Computed values

We ran DFT-PBEsol on In3BNSb3 (R3m) (remark: without LO-TO splitting) and found that its highest zone-center phonon is 524 cm-1. We ran r²SCAN+D3(BJ) on thallium metaniobate (TlNbO3) (R3m) (remark: without LO-TO splitting) and found that its highest zone-center phonon is 600 cm-1. We ran MACE-MPA-0 (machine-learned potential) on TiMnRhGe (F-43m) (+1.6% biaxial (001) strain at constant perpendicular cell length) (remark: without LO-TO splitting) and found that its highest zone-center phonon is 228 cm-1. When MgPtSi (F-43m) is calculated with DFT-r2SCAN (remark: without LO-TO splitting), the highest zone-center phonon is 308 cm-1. We ran DFT-r2SCAN on TiFeNiAl (F-43m) (+3% biaxial strain in the (001) plane) (remark: without LO-TO splitting) and found that its highest zone-center phonon is 353 cm-1. When Sr2CuZnN (P4/mmm) is calculated with DFT-HSE06 (remark: without LO-TO splitting), the highest zone-center phonon is 565 cm-1. When SrCuAgPbSSe3 (P1) is calculated with MACE-MPA-0 (machine-learned potential) (remark: without LO-TO splitting), the highest zone-center phonon is 282 cm-1. We ran DFT-PBEsol on Hf3Si5 (P-62m) (remark: without LO-TO splitting) and found that its highest zone-center phonon is 434 cm-1. We ran SevenNet-0 (machine-learned potential) on AgGa2AsTe2 (I-4m2) (remark: without LO-TO splitting) and found that its highest zone-center phonon is 215 cm-1. When NaPbSb (P4/nmm) is calculated with PET-OMat-S (machine-learned potential) (remark: without LO-TO splitting), the highest zone-center phonon is 142 cm-1. We ran PET-OMat-S (machine-learned potential) on In3Se2S2 (C2/m) (-3% equibiaxial strain in (001)) (remark: without LO-TO splitting) and found that its highest zone-center phonon is 231 cm-1. We ran HISS on silver(I) hexafluoroantimonate (AgSbF6) (R-3) (P = 12 GPa) (remark: without LO-TO splitting) and found that its highest zone-center phonon is 717 cm-1. When WMoCSi (Pmm2) is calculated with PET-MAD-S 1.6 (machine-learned potential) (remark: without LO-TO splitting), the highest zone-center phonon is 544 cm-1. We ran PET-MAD-S 1.6 (machine-learned potential) on In4NAs3 (Amm2) (constrained to the In4NP3 lattice) (remark: without LO-TO splitting) and found that its highest zone-center phonon is 486 cm-1. When Zr3C (R-3c) is calculated with DFT-PBEsol (remark: without LO-TO splitting), the highest zone-center phonon is 549 cm-1. When 2H-YCuO2 (P63/mmc) (+1.6% [0001] uniaxial strain, lateral dimensions fixed) is calculated with r²SCAN+D3(BJ)-ATM (remark: without LO-TO splitting), the highest zone-center phonon is 711 cm-1. When V2IrC (R3m) is calculated with DFT-PBEsol (remark: without LO-TO splitting), the highest zone-center phonon is 756 cm-1. We ran DFT-HSE06 on LaY2NC2 (P-3m1) (+1% equibiaxial strain in (0001)) (remark: without LO-TO splitting) and found that its highest zone-center phonon is 473 cm-1. We ran EDIP (force field) on open-framework elemental silicon (Si24) (Cmcm) (-1% equibiaxial strain in (010)) (remark: without LO-TO splitting) and found that its highest zone-center phonon is 583 cm-1. In the lab, unstrained Si (diamond cubic, Fd-3m) shows a highest zone-centre phonon of 520 cm⁻¹ (single crystal, micro-Raman). When Ag2MgI4 (P-42m) is calculated with DFT-r2SCAN (remark: without LO-TO splitting), the highest zone-center phonon is 255 cm-1. When TiRhCo4 (F-43m) is calculated with DFT-r2SCAN (remark: doubtful; without LO-TO splitting), the highest zone-center phonon is 358 cm-1. When Ti4NbCo (P4/mmm) (under +6.75% shear between [001] and [100]) is calculated with MACE-MPA-0 (machine-learned potential) (remark: without LO-TO splitting), the highest zone-center phonon is 261 cm-1. When AgSbS (Pmn21) (constrained to the CuSbS lattice) is calculated with DFT-r2SCAN (remark: without LO-TO splitting), the highest zone-center phonon is 372 cm-1. When BaTaNbO6 (Cm) (+0.75% uniaxial strain along [001]) is calculated with DFT-r2SCAN (remark: without LO-TO splitting), the highest zone-center phonon is 849 cm-1.